Calculated properties

Cu3Au-type Mn3Ge, uniaxial strain ∥ [001]: +1.2% | r2SCAN+SOC | theoretical band gap: 0.00 eV; vs experiment: unstrained Mn3Ge (phase not stated): band gap = 0 eV (a metal, no gap)
Y4ZnSi3 (space group P4/mmm) | HSE | theoretical band gap: 0.00 eV
SrPbHf2S6 (space group Imm2) | DD-r2SCANH | theoretical band gap: 2.13 eV
ZnGa2Se2S2 (space group C2) | HISS+SOC | theoretical band gap: 2.99 eV
CdMg3ZnS2Te3 (space group Cm), biaxially strained by -0.8% in the (001) plane | LAK | theoretical band gap: 2.02 eV
W2MoPt (space group Pmmm) | r2SCAN+rVV10 | theoretical band gap: 0.00 eV
InAlP2 (space group I-42d) | rVV10 | theoretical band gap: 1.50 eV; vs experiment: In0.5Al0.5P (zincblende random alloy, F-43m): smallest direct gap = 2.6 eV (film, low-temperature optical absorption)
antiperovskite Sr3NSb | HSE12s | theoretical band gap: 0.96 eV; vs experiment: optical gap = 1.15 eV (at an unstated temperature, by diffuse reflectance, on a powder)
InGaAl2Sb4 (space group Cm) | DD-r2SCANH | theoretical band gap: 1.05 eV
aluminum telluride (space group Cc) | PBEsol+D3 | theoretical band gap: 1.42 eV; vs experiment: Al2Te3 (phase not stated): band gap = 2.5 eV
GdAgO2 (space group R-3m) | HSE | theoretical band gap: 3.71 eV
Li2InGaSe4 (space group I-4), pressure: 4.5 GPa | HSE | theoretical band gap: 3.13 eV
LaAuSe2 (space group Pnnm), -4.5% equibiaxial strain in (010), other strain components zero | HSE | theoretical band gap: 1.90 eV
Sc4InGaN6 (space group C2/m) | rev-vdW-DF2 | theoretical band gap: 1.01 eV
silver aluminate (space group P63/mmc), biaxially strained by +1% in the (0001) plane | HSE | theoretical band gap: 2.89 eV; vs experiment: unstrained AgAlO2 (Pna21): band gap = 2.83 eV
CaNbO3 (space group Imma) | HSE | theoretical band gap: 0.00 eV
RbNaCd2P2 (space group P4mm), using the RbNaMg2P2 cell parameters | HSE | theoretical band gap: 0.90 eV
Hf2ZrTi3N6 (space group C2/m), +1.6% uniaxial strain along [100] | HSE | theoretical band gap: 0.00 eV
Sn2Ge3Si3 (space group Pm) | HSE12s+SOC | theoretical band gap: 0.44 eV
KSbS2 (space group C2/c), uniaxial strain ∥ [010]: -0.75% | HSE | theoretical band gap: 2.29 eV; vs experiment: unstrained KSbS2 (C2/c): band gap = 1.67 eV (polycrystal, 300 K, database entry flagged as not calculated)
Cd4GeS5 (space group I4/mmm) | HSE | theoretical band gap: 0.00 eV
BaAuAgSnGe (space group C2) | optB86b-vdW | theoretical band gap: 0.00 eV
Ti6ZnTe2 (space group P-62m) | SG4 | theoretical band gap: 0.00 eV
Ni6GeSi2 (space group P-6) | HISS+SOC | theoretical band gap: 0.00 eV
Cu3Au-type PtNi3, biaxially strained by -1% in the (110) plane | HSE (remark: doubtful: the cell isn't fully relaxed) | theoretical band gap: 0.00 eV
YCu2P2 (space group P-3m1) | HSE | theoretical band gap: 0.00 eV
SrAlInSnO6 (space group R3), +2% biaxial strain in the (11-20) plane | RS-DDH | theoretical band gap: 5.55 eV
MoNi2Al (space group P4/mmm), +3% shear strain between [110] and [001] | HSE | theoretical band gap: 0.00 eV
Ca2CuSi (space group Fm-3m) | GGA-PBEsol | theoretical band gap: 0.00 eV
ZrAu (space group Cmcm) | r²SCAN | theoretical band gap: 0.00 eV
Hg2TiSe2S2 (space group Fmm2) | GGA-PBEsol | theoretical band gap: 0.65 eV
indium tantalate (space group I41md) | HSE | theoretical band gap: 4.36 eV